Computed values

Calculations on Ti2Zn3Rh3 [Fmmm, #69] with PBE (remark: doubtful: it includes the strain energy of another functional's geometry) yield a ΔHf of -0.5 eV/atom. With LDA, we obtain for In5GaAsN5 [Cm, #8] a ΔHf of -0.3 eV/atom. Calculations on C14 HfOs2 with r²SCAN (remark: doubtful: it includes the strain energy of another functional's geometry) yield a ΔHf of -0.4 eV/atom. Calculations on Cd2P3I [C2/c, #15] with revPBE yield a ΔHf of -0.2 eV/atom. Calculations on TaGe2Sb [R3m, #160] with PW91 (remark: doubtful: it includes the strain energy of another functional's geometry) yield a ΔHf of 0.2 eV/atom. Calculations on Al4BAs5 [Imm2, #44] with PBEsol yield a ΔHf of -0.3 eV/atom. Calculations on In2GaAl2P5 [R3m] with r2SCAN+rVV10 (remark: doubtful: it includes the strain energy of another functional's geometry) yield a ΔHf of -0.5 eV/atom. Calculations on W4Re [C2/m] with PBE yield a ΔHf of 0.0 eV/atom. Calculations on GaInSb2 [P3m1] with r2SCAN+D3(BJ) (remark: doubtful: it includes the strain energy of another functional's geometry) yield a ΔHf of -0.2 eV/atom. Calculations on Al2Ga2Te2SeS [P3m1] with PBE+D3(BJ) yield a ΔHf of -0.4 eV/atom. With r²SCAN, we obtain for GaAl4P5 [I-4m2] (remark: doubtful: it includes the strain energy of another functional's geometry) a ΔHf of -0.7 eV/atom. With LDA, we obtain for Au3AgIn [P3m1] (remark: doubtful: it includes the strain energy of another functional's geometry) a ΔHf of 0.0 eV/atom. With SevenNet-l3i5 (machine-learned potential), we obtain for Mn3Sn [P6_3/mmc, #194] a ΔHf of 0.1 eV/atom. With PET-MAD-S 1.6 (machine-learned potential), we obtain for ZrHfBrCl5 [Cm, #8] (remark: doubtful: it includes the strain energy of another functional's geometry) a ΔHf of -2.0 eV/atom. Calculations on MgCrO4 (magnesium chromate) [I4_1/amd, #141] with r²SCAN yield a ΔHf of -2.2 eV/atom. When MgCrO4 (phase not stated) is measured, the formation enthalpy is -321.1 kcal/mol (298 K). Calculations on WSiC2 [Pmn2_1, #31] with PBE (remark: doubtful: it includes the strain energy of another functional's geometry) yield a ΔHf of 0.3 eV/atom. With r²SCAN, we obtain for YScTa2O8 [P2, #3] a ΔHf of -3.5 eV/atom. With LDA, we obtain for HfTiO4 (hafnium titanate) [P2_12_12, #18] (remark: doubtful: it includes the strain energy of another functional's geometry) a ΔHf of -3.6 eV/atom. Experimentally, HfTiO4 (orthorhombic alpha-PbO2 type, disordered, Pbcn) has a formation enthalpy of -2034 kJ/mol (powder, 298 K, oxide-melt solution calorimetry with tabulated oxide enthalpies). With SevenNet-0 (machine-learned potential), we obtain for SrY2B2O7 [R32, #155] a ΔHf of -3.0 eV/atom. Calculations on LaYO3 (lanthanum yttrium oxide) [C2/m, #12] with vdW-DF-C09 (remark: doubtful: it includes the strain energy of another functional's geometry) yield a ΔHf of -3.8 eV/atom. Calculations on Ta2Nb3WC6 [C2/m, #12] with PET-OMAD-S (machine-learned potential) yield a ΔHf of -0.5 eV/atom. Calculations on FeSb2 (iron diantimonide) [Pnnm, #58] with PBEsol yield a ΔHf of -0.1 eV/atom. Measurements on it find a formation enthalpy of -15.1 kJ/mol (298 K). Calculations on AgInBr4 [P21/c] with PBE+D3(BJ) (remark: doubtful: it includes the strain energy of another functional's geometry) yield a ΔHf of -0.8 eV/atom. Calculations on a sheet of Hf2VS4Se2 [Cm] (1 layer) with LDA (remark: doubtful: it includes the strain energy of another functional's geometry) yield a ΔHf of -1.3 eV/atom.